First-principles data

formula  symmetry  case  theory  remark  result  measured
AgAl  P3m1  Zn_{Al} defect (site 1 of 3), 8.33% Zn doping  r2SCAN meta-GGA  -  lattice parameter along the a axis 2.920 Å; cell parameter along the c axis 13.37 Å; average distance from the dopant site to its 12 nearest neighbors 2.848 Å; relative change in volume per atom -0.389 %  -
Fe4Ni9Pt3  Cmmm  -  r2SCAN meta-GGA  -  lattice parameter along the a axis 7.245 Å; unit-cell edge length b 14.53 Å; cell parameter along the c axis 3.623 Å  -
Ir5V3  Amm2  -  r2SCAN meta-GGA  -  lattice parameter along the a axis 4.331 Å; unit-cell edge length b 5.433 Å; cell parameter along the c axis 9.328 Å; mass density 16.86 g/cm^3; nearest-neighbor distance averaged over all atoms 2.640 Å; average distance from V to its 12 nearest neighbors 2.685 Å  -
Al4PAs3  P3m1  S substituting for As (site 2 of 3), 1 in 12  r2SCAN meta-GGA  -  lattice parameter along the a axis 3.972 Å; cell parameter along the c axis 12.97 Å; average distance from the dopant site to its 4 nearest neighbors 2.453 Å; relative change in volume per atom -0.639 %  -
CoTi  Pnma  -  r2SCAN meta-GGA  -  lattice parameter along the a axis 5.224 Å; unit-cell edge length b 4.092 Å; cell parameter along the c axis 4.860 Å  -
OTl2  R-3m  -  r²SCAN+rVV10  -  lattice parameter along the a axis 3.503 Å; cell parameter along the c axis 38.27 Å  a = 3.516, c = 37.84 Å (diffraction)
CoNiSi  Pnma  -  r2SCAN meta-GGA  -  lattice parameter along the a axis 4.924 Å; unit-cell edge length b 3.648 Å; cell parameter along the c axis 6.991 Å; mass density 7.706 g/cm^3; nearest-neighbor distance averaged over all atoms 2.285 Å; average distance from Co to its 13 nearest neighbors 2.511 Å  a = 4.964 Å (powder, Guinier X-ray diffraction, on the paper's own axes)
Y3Rh4In7  P-1  -  r2SCAN meta-GGA  -  lattice parameter along the a axis 4.420 Å; unit-cell edge length b 8.366 Å; cell parameter along the c axis 9.109 Å  -
AuSbSn  R3  Zn_{Au} defect (site 1 of 3), substitution level 1/12  r2SCAN meta-GGA  -  lattice parameter along the a axis 6.865 Å; cell parameter along the c axis 16.79 Å; average distance from the dopant site to its 7 nearest neighbors 2.872 Å; relative change in volume per atom -0.360 %  -
gamma-CuMoO4  P-1  Li substituting for Cu (site 1 of 3), 1 in 6  r2SCAN meta-GGA  -  lattice parameter along the a axis 6.267 Å; unit-cell edge length b 8.018 Å; cell parameter along the c axis 9.715 Å; average distance from the dopant site to its 4 nearest neighbors 2.033 Å; relative change in volume per atom -0.004 %  -
Ge5Si5Sn6  P3m1  Bi_{Ge} defect (site 1 of 5), substitution level 1/15  r2SCAN meta-GGA  -  lattice parameter along the a axis 4.216 Å; cell parameter along the c axis 27.69 Å; average distance from the dopant site to its 4 nearest neighbors 2.818 Å; relative change in volume per atom 1.470 %  -
wurtzite MgTe  P63mc  Ti substituting for Mg, 1 in 24  r2SCAN meta-GGA  -  lattice parameter along the a axis 4.580 Å; cell parameter along the c axis 7.457 Å; average distance from the dopant site to its 4 nearest neighbors 2.815 Å; relative change in volume per atom 0.144 %  -
Al3CuRh4  Pmmm  Li_{Cu} defect, substitution level 1/4  r2SCAN meta-GGA  -  lattice parameter along the a axis 2.969 Å; unit-cell edge length b 4.191 Å; cell parameter along the c axis 8.373 Å; average distance from the dopant site to its 14 nearest neighbors 2.736 Å; relative change in volume per atom -0.193 %  -
Bi2O2Se  I4/mmm  Ga substituting for Bi, 10% Ga  HSE06 hybrid DFT  -  lattice parameter along the a axis 3.864 Å; cell parameter along the c axis 12.30 Å; average distance from the dopant site to its 4 nearest neighbors 1.891 Å; relative change in volume per atom -0.126 %  -
Co12Si7Zr2  P-6  In_{Si} defect (site 1 of 3), substitution level 1/14  r2SCAN meta-GGA  doubtful: the cells may be in different spin or electronic states, so their differences needn't come from the stated change  lattice parameter along the a axis 9.020 Å; cell parameter along the c axis 3.616 Å; average distance from the dopant site to its 3 nearest neighbors 2.386 Å; relative change in volume per atom 2.853 %  -
AtBi  C2/m  P_{Bi} defect (5-fold site), substitution level 1/12  r²SCAN+D3(BJ)  -  lattice parameter along the a axis 15.17 Å; unit-cell edge length b 4.382 Å; cell parameter along the c axis 10.72 Å; average distance from the dopant site to its 5 nearest neighbors 2.887 Å; relative change in volume per atom -2.100 %  -
CoCuPdPt  P4mm  Fe_{Cu} defect, substitution level 1/8  r2SCAN meta-GGA  -  lattice parameter along the a axis 2.724 Å; cell parameter along the c axis 7.193 Å; average distance from the dopant site to its 12 nearest neighbors 2.670 Å; relative change in volume per atom 0.390 %  -
NiIn2Te4  I-4  Cu substituting for Ni, 1 in 5  r2SCAN meta-GGA  -  lattice parameter along the a axis 6.056 Å; cell parameter along the c axis 12.31 Å; average distance from the dopant site to its 4 nearest neighbors 2.574 Å; relative change in volume per atom 0.484 %  -
In2TeS  Pmn21  -  DFT (PBEsol)  -  lattice parameter along the a axis 4.194 Å; unit-cell edge length b 4.688 Å; cell parameter along the c axis 11.13 Å  -
alpha′-Ag3In  Pm-3m  Cu substituting for In, 1 in 8  r2SCAN meta-GGA  -  lattice parameter along the a axis 4.164 Å; average distance from the dopant site to its 12 nearest neighbors 2.881 Å; relative change in volume per atom -1.507 %  -
RuSc2Zn4  P4/nmm  -  r2SCAN meta-GGA  -  lattice parameter along the a axis 6.740 Å; cell parameter along the c axis 4.928 Å  -
AgAu9Mn2  P4/mmm  -  DFT (PBEsol)  not the ground state  lattice parameter along the a axis 4.069 Å; cell parameter along the c axis 12.04 Å  -
AsP  R-3m  Te_{P} defect, substitution level 1/26  r²SCAN+D3(BJ)  -  lattice parameter along the a axis 3.555 Å; cell parameter along the c axis 22.26 Å; average distance from the dopant site to its 3 nearest neighbors 2.667 Å; relative change in volume per atom 0.975 %  -
MnRh2Si  Fm-3m  -  DFT (PBEsol)  -  lattice parameter along the a axis 5.912 Å; mass density 9.287 g/cm^3; nearest-neighbor distance averaged over all atoms 2.560 Å; average distance from Si to its 8 nearest neighbors 2.560 Å  -